First-principles data

## Mg3In2Ga3 (Immm)
r2SCAN results
volume: 20.5 Å³/atom

## La3Te4 (I-43d)
MACE-MPA-0 (machine-learned potential) results
volume: 32.6 Å³/atom
experimental value: volume = 31.79 Å³/atom (diffraction)

## Ti4Ru (R-3m, #166)
SCAN results
volume: 15.7 Å³/atom

## CaCu3Si2 (P6/mmm, #191)
rMS-RPBEl results
volume: 15.2 Å³/atom

## C7H4BrNS (P2_1, #4), under an applied pressure of 1.5 GPa
HSE06+D3 results
volume: 11.7 Å³/atom

## NbMoRu2Co2 (Cm, #8)
PBEsol results
volume: 13.1 Å³/atom

## Sc3Co4Hg (R-3m, #166)
r2SCAN results
volume: 14.8 Å³/atom

## Sn6Ge5Si5 (P3m1)
PBEsol results
volume: 26.0 Å³/atom

## RuRh2Al3 (P4/mmm, #123)
PBEsol results
volume: 13.2 Å³/atom

## alpha-molybdenum monoboride, -3% strain applied along the [001] axis
mBEEF results
volume: 10.0 Å³/atom
experimental value: unstrained MoB (I41/amd): volume = 10.23 Å³/atom (diffraction)

## MgTi3Ir2NiIn2 (Amm2)
SevenNet-0 (machine-learned potential) results
volume: 16.8 Å³/atom

## Ni6FeIr (P-3m1, #164)
PBEsol results
volume: 11.0 Å³/atom